We ran GFN1-xTB (tight binding) on 1T-PtS2 [P-3m1] (remark: doubtful: it relaxed to a cell whose proportions differ from the given one's by over 8%) and found that its volume is 16.1 Å³ per atom. In the lab, it shows a volume of 18.26 Å³/atom (diffraction). We ran EAM (force field) on Fe5Co2Ni [I4/mmm] and found that its volume is 11.5 Å³ per atom. We ran LDA on Fe2ZnAl [I4/mmm] (no spin) (remark: doubtful: it includes the strain energy of another functional's geometry) and found that its energy relative to the ferromagnetic start is 80.95 meV per Fe atom. We ran PET-OMat-S (machine-learned potential) on BaLa2Pt [#166] and found that its elastic constant C44 is 5.58 GPa, its Poisson's ratio (Hill average) is 0.332, its longitudinal speed of sound in a polycrystal is 2.000 km/s, its transverse speed of sound in a polycrystal is 1.004 km/s and its elastic Debye temperature is 96.42 K.